Calculations on tetragonal Zr<sub>4</sub>CoAg (P4/mcc, No. 124) with PBEsol yield a volume of 19.2 Å³ per atom.
Calculations on monoclinic PbCd<sub>3</sub>Se<sub>3</sub>S (Cm, No. 8) with HSE06 yield a volume of 29.3 Å³ per atom.
Calculations on cubic KRbReBr<sub>6</sub> (F-43m, No. 216) with PBEsol (remark: not the ground state) yield a volume of 31.1 Å³ per atom.
With r2SCAN, we obtain for LaBi2Sc3O9 (Cm) a volume of 13.8 Å³ per atom.
With r2SCAN+D3(BJ)-ATM, we obtain for IrPt2AgO6 (R3) a volume of 11.7 Å³ per atom.
Calculations on tetragonal Sr<sub>2</sub>CoTcO<sub>6</sub> (I4/m, No. 87) with MACE-MPA-0 (machine-learned potential) (remark: not the ground state) yield a volume of 12.7 Å³ per atom.
Calculations on L21 NbCo<sub>2</sub>Al with PBEsol yield a volume of 12.8 Å³ per atom.
Calculations on tetragonal ordered Ba<sub>0.25</sub>Sr<sub>0.5</sub>Ca<sub>0.25</sub>O (P4/mmm, No. 123) with HSE06 yield a volume of 17.6 Å³ per atom.
Calculations on orthorhombic LaAlO<sub>3</sub> (Imma, No. 74) with MACE-MPA-0 (machine-learned potential) yield a volume of 11.2 Å³ per atom. As measured, LaAlO3 (Pm-3m) has a volume of 11.08 Å³/atom (diffraction).
Calculations on monoclinic ordered Ga<sub>0.75</sub>In<sub>0.25</sub>As<sub>0.75</sub>Sb<sub>0.25</sub> (Cm, No. 8) with PBEsol yield a volume of 25.5 Å³ per atom.
With HSE06, we obtain for monoclinic ordered Ga<sub>0.6</sub>Al<sub>0.4</sub>P<sub>0.8</sub>Sb<sub>0.2</sub> (Cm, No. 8) a volume of 21.9 Å³ per atom.
Calculations on SrCoNiP2 (I-4m2) with PBEsol yield a volume of 16.1 Å³ per atom.